DFT results

hexagonal DyCuGe (space group P63mc, #186) | GGA-PBE | lattice constant a 4.259 Å | lattice constant c 7.279 Å [lab value: a = 4.231, c = 7.179 Å (polycrystal, 300 K, powder XRD)]
vulcanite CuTe (space group Pmmn, #59) | HSE06+D3 | energy of formation -0.10 eV per atom [lab value: formation enthalpy = -0.1202 eV/atom (powder, 298 K, high-speed emf)]